Simulation summary

r2SCAN meta-GGA run on SrHfxSn1−xO3 (x = 0.5) (No. 140), random-alloy phase (remark: The cell didn't keep the structure that is given, since the atoms of one kind of site moved 0.32 Å together, so its values are those of a distorted form) finished: volume per atom = 13 Å3/atom
r²SCAN+rVV10 run on C12H10MgO5S (No. 15) finished: volume per atom = 11 Å3/atom
r2SCAN meta-GGA run on Bi2TeO6 (Cmce) finished: volume per atom = 13 Å3/atom
r2SCAN meta-GGA run on Ba5BiPo4O15 (C2/m) finished: volume per atom = 17 Å3/atom
r²SCAN+rVV10 run on NpNa3I7 (No. 8) finished: volume per atom = 44 Å3/atom
r²SCAN+U+rVV10 run on Rb2Mo2O5(C2O4)2·2H2O (No. 14) finished: volume per atom = 13 Å3/atom
r²SCAN+rVV10 run on Bi2Te2Se0.4S0.6 (R-3m), random alloy finished: volume per atom = 32 Å3/atom
r2SCAN meta-GGA run on FeRhMnAl (No. 107), random-alloy phase finished: volume per atom = 13 Å3/atom
r²SCAN+rVV10 run on PaPdLiS3 (No. 63) finished: volume per atom = 20 Å3/atom
r2SCAN meta-GGA run on V8BaO21 (No. 2) finished: volume per atom = 13 Å3/atom
r²SCAN+rVV10 run on Ge(Se1−xOx)2 (x = 0.031) (No. 122), random-alloy phase finished: volume per atom = 27 Å3/atom
r2SCAN meta-GGA run on molybdenum phosphide (No. 109) finished: volume per atom = 14 Å3/atom [measured: MoP (P-6m2): volume 14.35 Å³/atom (diffraction)]
r2SCAN meta-GGA run on ScVxP1−xO4 (x = 0.5) (No. 141), random-alloy phase finished: volume per atom = 11 Å3/atom
r2SCAN meta-GGA run on HfxZr1−xSiO4 (x = 0.375) (No. 141), random-alloy phase finished: volume per atom = 11 Å3/atom
r2SCAN meta-GGA run on Zr3Si0.5As0.5 (No. 86), random-alloy phase finished: volume per atom = 21 Å3/atom
r²SCAN+rVV10 run on PtSrBa (No. 12) finished: volume per atom = 41 Å3/atom
r²SCAN+rVV10 run on PuCu2Br8 (No. 12) finished: volume per atom = 31 Å3/atom
r²SCAN+rVV10 run on orthorhombic lead monoxide finished: volume per atom = 19 Å3/atom [measured: volume 19.30 Å³/atom (diffraction)]
r2SCAN meta-GGA run on MnxTi1−xB (x = 0.75) (No. 62), random-alloy phase finished: volume per atom = 9 Å3/atom
r2SCAN meta-GGA run on SrZrxSn1−xO3 (x = 0.625) (No. 62), random-alloy phase finished: volume per atom = 14 Å3/atom
r2SCAN meta-GGA run on ScCoxPt1−xSi (x = 0.25) (No. 62), random-alloy phase finished: volume per atom = 16 Å3/atom
r²SCAN+rVV10 run on Sn0.233La0.767Te (Fm-3m), random alloy (remark: The cell didn't keep the structure that is given, since its atoms moved up to 1.5 Å from their sites, so its values are those of a distorted form) finished: volume per atom = 34 Å3/atom
r2SCAN meta-GGA run on ScPtxNi1−xSn (x = 0.476) (No. 189), random-alloy phase finished: volume per atom = 18 Å3/atom
r²SCAN+rVV10 run on InBrF (C2/m) finished: volume per atom = 25 Å3/atom
r2SCAN meta-GGA run on Zr8O3N (No. 12) finished: volume per atom = 16 Å3/atom
r2SCAN meta-GGA run on ordered Hf0.25Zr0.75O2 (No. 121) finished: volume per atom = 11 Å3/atom
r²SCAN+rVV10 run on PbxSn1−xTe (x = 0.486) (No. 225), random-alloy phase finished: volume per atom = 33 Å3/atom
r²SCAN+rVV10 run on orthorhombic palladium diselenide finished: volume per atom = 22 Å3/atom [measured: volume 21.20 Å³/atom (diffraction)]
r2SCAN meta-GGA run on NbNiGe (Pnma) finished: volume per atom = 14 Å3/atom
r2SCAN meta-GGA run on (HfxZr1−x)2CuSb3 (x = 0.25) (No. 115), random-alloy phase finished: volume per atom = 22 Å3/atom
r2SCAN meta-GGA run on Ag0.733Cu0.267GaO2 (R-3m), random alloy finished: volume per atom = 12 Å3/atom
r²SCAN+rVV10 run on TiPb15O17 (No. 25) finished: volume per atom = 19 Å3/atom